DFT results

We ran DFT (PBEsol) on NbNi2Zn [P4/mmm] and found that its DOS near EF (about ±0.2 eV) is 0.571 states/eV per atom, its mean magnitude of the group velocity on the Fermi surface is 4.186 10⁵ m/s, its shear modulus (VRH average) is 75.92 GPa, its isotropic Young's modulus in the Voigt–Reuss–Hill (VRH) scheme is 200.8 GPa, its elastic stiffness coefficient c11 is 272.5 GPa and its elastic stiffness coefficient c12 is 132.3 GPa.
We ran HISS on Y2AgAuTe [P-6m2] (at 1.5 GPa) and found that its DOS near EF (about ±0.2 eV) is 0.740 states/eV per atom.
When SnGe4 [Imma] is calculated with DFT (PBEsol), the DOS near EF (about ±0.2 eV) is 0.065 states/eV per atom, the shear modulus (VRH average) is 36.38 GPa, the isotropic Young's modulus in the Voigt–Reuss–Hill (VRH) scheme is 90.72 GPa, the Voigt-Reuss-Hill Poisson ratio ν_VRH is 0.247, the Vickers hardness HV from an empirical formula is 5.494 GPa and the isotropic aggregate VP is 4.473 km/s.
When Y3Ag2Al [P4/mmm] is calculated with SCAN, the DOS near EF (about ±0.2 eV) is 0.522 states/eV per atom.
We ran rSCAN on B2 RhGa [Pm-3m] and found that its DOS near EF (about ±0.2 eV) is 0.388 states/eV per atom and its mean magnitude of the group velocity on the Fermi surface is 4.760 10⁵ m/s.
When Hf3TaC4 [Pmmm] is calculated with r2SCAN-L, the DOS near EF (about ±0.2 eV) is 0.195 states/eV per atom.
We ran hybrid DFT (HSE06) on TaPtS3Se [P3m1] and found that its DOS near EF (about ±0.2 eV) is 0.276 states/eV per atom.
When PtCu [Pm-3m] is calculated with AM05+SOC, the DOS near EF (about ±0.2 eV) is 1.154 states/eV per atom and the mean magnitude of the group velocity on the Fermi surface is 2.834 10⁵ m/s.
We ran hybrid DFT (HSE06) on Hg2GeSiAs4 [I-42m] and found that its DOS near EF (about ±0.2 eV) is 0.062 states/eV per atom.
When Pd2CuSn4 [R-3m] (shear strain of +3.6% between the [0001] and [1-100] directions) is calculated with AM05, the DOS near EF (about ±0.2 eV) is 0.374 states/eV per atom.
We ran TM on CuY2S3 [P-3m1] and found that its DOS near EF (about ±0.2 eV) is 0.249 states/eV per atom.
We ran DFT (PBEsol) on SrZn2GaSi [I4mm] (+2.4% strain applied along the [100] axis) and found that its DOS near EF (about ±0.2 eV) is 0.252 states/eV per atom, its energy difference ΔE with respect to the unstrained lattice is 3.394 meV atom⁻¹ and its uniaxial stress (+ tensile, − compressive) is 2.442 GPa.
When Mn3Pt [Pm-3m] (under biaxial strain of +3% in the (110) plane, other dimensions fixed) is calculated with PBEsol+SOC (remark: doubtful), the DOS near EF (about ±0.2 eV) is 1.310 states/eV per atom, the maximum local spin moment is 0.749 μ_B and the magnitude of the largest atomic orbital magnetic moment is 0.034 μ_B. In experiments on Mn3Pt (Pm-3m), the ordered moment is 3 μB (for Mn, give or take 0.3, at 77 K, by neutron diffraction, on a powder).
When MgNi2AuN [P4/mmm] is calculated with DFT (LDA), the DOS near EF (about ±0.2 eV) is 0.728 states/eV per atom.
We ran hybrid DFT (HSE06) on ZrMoN [P4/nmm] (uniaxial [110] strain of +1%, laterally clamped) and found that its DOS near EF (about ±0.2 eV) is 0.335 states/eV per atom.
We ran rev-vdW-DF2 on WPt2Cu [P4/mmm] (+1.5% biaxial strain parallel to (100)) and found that its DOS near EF (about ±0.2 eV) is 0.485 states/eV per atom, its mean magnitude of the group velocity on the Fermi surface is 5.367 10⁵ m/s, its energy difference ΔE with respect to the unstrained lattice is 8.227 meV atom⁻¹ and its mean in-plane normal stress in the tension-positive convention is 6.114 GPa.
We ran r2SCAN+rVV10+SOC on manganese ditelluride (MnTe2) [P6_3/mmc] (remark: not the ground state) and found that its DOS near EF (about ±0.2 eV) is 0.386 states/eV per atom, its maximum local spin moment is 3.738 μ_B and its magnitude of the largest atomic orbital magnetic moment is 0.048 μ_B. In experiments on MnTe2 (pyrite, Pa-3), the ordered moment is 5 μB (for Mn).
When Fe3Ni4Ga [P4/mmm] is calculated with optB88-vdW, the DOS near EF (about ±0.2 eV) is 0.952 states/eV per atom, the spin polarisation near the Fermi level is -57.36 % and the maximum local spin moment is 2.622 μ_B.
When SrCa2Zn [P4/mmm] is calculated with r2SCAN+rVV10, the DOS near EF (about ±0.2 eV) is 0.936 states/eV per atom and the mean magnitude of the group velocity on the Fermi surface is 3.813 10⁵ m/s.
We ran DFT (r2SCAN) on WMoPt2 [Pmm2] and found that its DOS near EF (about ±0.2 eV) is 0.632 states/eV per atom, its mean magnitude of the group velocity on the Fermi surface is 4.053 10⁵ m/s, its intraband plasma frequency ωp (isotropic average) is 5.147 eV and its direction-averaged ρλ is 10.33 10⁻¹⁶ Ω m².
We ran DFT (LDA) on Hf2Ta3N4 [P-3m1] and found that its DOS near EF (about ±0.2 eV) is 0.339 states/eV per atom.
When AuCuCoSn [P3m1] (at 10 GPa) is calculated with hybrid DFT (HSE06), the DOS near EF (about ±0.2 eV) is 0.261 states/eV per atom and the mean magnitude of the group velocity on the Fermi surface is 6.692 10⁵ m/s.
We ran optB88-vdW on Ba2SrCa [Cmm2] and found that its DOS near EF (about ±0.2 eV) is 1.240 states/eV per atom.
We ran DFT (r2SCAN) on NbFe5 [F-43m] (at 6 gigapascals) and found that its DOS near EF (about ±0.2 eV) is 0.643 states/eV per atom, its spin polarisation near the Fermi level is -34.05 % and its maximum local spin moment is 3.055 μ_B.
We ran SCAN+rVV10 on ZrCuGe [P-62m] and found that its DOS near EF (about ±0.2 eV) is 0.549 states/eV per atom.
When LaTiCu2Ga [I-4m2] (same cell size and shape as LaTiIr2Ga) is calculated with r2SCAN+SOC, the DOS near EF (about ±0.2 eV) is 0.867 states/eV per atom.
We ran MS2 on MoIr3 [P63/mmc] (-1.2% biaxial strain in the (11-20) plane) and found that its DOS near EF (about ±0.2 eV) is 0.570 states/eV per atom.
We ran TM on ScFeGa5 [P4/mmm] and found that its DOS near EF (about ±0.2 eV) is 0.430 states/eV per atom.
When HfTaGaC [P-3m1] is calculated with DFT (PBEsol), the DOS near EF (about ±0.2 eV) is 0.279 states/eV per atom.
We ran DFT (LDA) on Ti5MoSb2 [P-4m2] and found that its DOS near EF (about ±0.2 eV) is 1.466 states/eV per atom.
We ran hybrid DFT (HSE06) on BaCu2GaS4 [I-42m] and found that its DOS near EF (about ±0.2 eV) is 0.397 states/eV per atom.
We ran DFT (r2SCAN) on B35 iron monogermanide and found that its DOS near EF (about ±0.2 eV) is 0.522 states/eV per atom, its spin polarisation near the Fermi level is 2.56 % and its maximum local spin moment is 2.377 μ_B. Experimentally, it has an ordered moment of 1.7 μB (for Fe, roughly).